SnGe2Si21 (Cmm2, orthorhombic) | GFN1-xTB (tight binding) | V/N 23.6 Å³ per atom
Sb4Se3Te3 (P1, triclinic) | PBE+D3(BJ) | V/N 29.1 Å³ per atom
InGaP2 (P3m1) | MACE-MPA-0+D3(BJ) (machine-learned potential) | V/N 23.1 Å³ per atom
Hf3ZrSn4S16 (P2/m, monoclinic) | PET-MAD-S 1.6+D3(BJ) (machine-learned potential) | V/N 23.0 Å³ per atom
tetragonal perovskite monostrontium ruthenate (I4/mcm, tetragonal) | GGA-PBE | V/N 12.4 Å³ per atom [lab value: SrRuO3 (Pnma): volume = 12.08 Å³/atom (diffraction)]
SnPb5S4Se2 (Cmmm, orthorhombic) | GGA-PBE | V/N 28.0 Å³ per atom
strontium metaplumbate (SrPbO3) (Imma, orthorhombic) | r2SCAN meta-GGA | V/N 14.9 Å³ per atom [lab value: SrPbO3 (Pnma): volume = 14.54 Å³/atom (diffraction)]
ZrTa4C5 (Immm) | MACE-MPA-0 (machine-learned potential) | V/N 11.5 Å³ per atom